First-principles data

At the HSE06@PBE level, a nanosheet of H4MgCdO4 in C2/m (1L) shows a computed bandgap of 4.17 eV. At the GGA-PBEsol level, the NiAs-type titanium monosulphide(10-10) surface (11.3-Å-thick slab) shows a N(E) within ~0.2 eV of E_F of 0.871 states/eV per atom. According to GGA-PBEsol, ScAlTaNbO8 in P2 has a volume of 10.7 Å^3/atom. According to GGA-PBEsol, the TiWCP(11-20) surface in R3m (9.4-Å-thick slab) has a vacuum work function of 4.39 eV. According to SevenNet-l3i5 (machine-learned potential), Cd substituting for Mg in Mg3NH3 in Pm-3m (1 in 12) has a substitution energy of 2.22 eV. According to GGA-PBEsol, a fluorine dopant on an oxygen site (FO) in K2TaSbO6 in Fm-3m (substitution level 1/24) has a computed largest gap near E_F of 1.539 eV and a computed HOMO-LUMO gap of 0.000 eV. According to MACE-MPA-0 (machine-learned potential), In2AlN3 in Cmc21 has a volume of 14.0 Å^3/atom. According to r²SCAN, a nanosheet of HfZr2S6 has an ionization potential of 6.67 eV. At the RPBE level, Ti substituting for Bi in Li2NbBiO6 in R-3 (1 in 4) (remark: doubtful: it includes the strain energy of another functional's geometry) shows a substitution energy of -6.56 eV. At the GGA-PBE level, the tetragonal zirconium(IV) oxide(100) surface (5.4-Å-thick slab) shows a surface energy γ of 1.69 J/m^2. In the lab, ZrO2 (tetragonal, P42/nmc) shows a mean surface energy of 0.9 J/m² (powder, nanostructure, surface enthalpy, nanocrystalline, area from XRD crystallite size, oxide melt solution calorimetry). According to GGA-PBE, the VMnP(100) surface in P4/nmm (8.7-Å-thick slab) (remark: doubtful) has a N(E) within ~0.2 eV of E_F of 0.859 states/eV per atom, a spin polarization near the Fermi level of -3.77 % and a largest single-site spin moment (m_max) of 2.983 μ_B. According to GGA-PBEsol, the CoPt2Ni(110) surface in Pmmm (4.3-Å-thick slab) has a N(E) within ~0.2 eV of E_F of 1.523 states/eV per atom, a spin polarization near the Fermi level of -56.08 % and a largest single-site spin moment (m_max) of 2.099 μ_B. At the GGA-PBEsol level, the Bi2TeSe(11-20) surface in R-3m (4.7-Å-thick slab) shows an ionization potential of 4.48 eV. According to GGA-PBE, ZrSiO4 in I-4m2 has a volume of 11.7 Å^3/atom. When ZrSiO4 (I41/amd) is measured, the volume is 10.94 Å³/atom (diffraction). At the LDA level, diopside (CaMgSi2O6) in C2/c (remark: doubtful) shows a hole conductivity effective mass (directional harmonic mean) of 2.028 m_e. According to GGA-PBEsol, an iron dopant on a cobalt site (FeCo) (6-fold site) in Co3Al2GeO8 in Imm2 (substitution level 1/6) has a length of lattice vector a of 5.572 angstrom, a cell parameter along the b axis of 5.834 angstrom, a unit-cell edge length c of 8.320 angstrom, a doped-site bond distance d_avg, averaged over the 6 nearest neighbours of 2.051 angstrom and a volume change per atom of 0.875 %.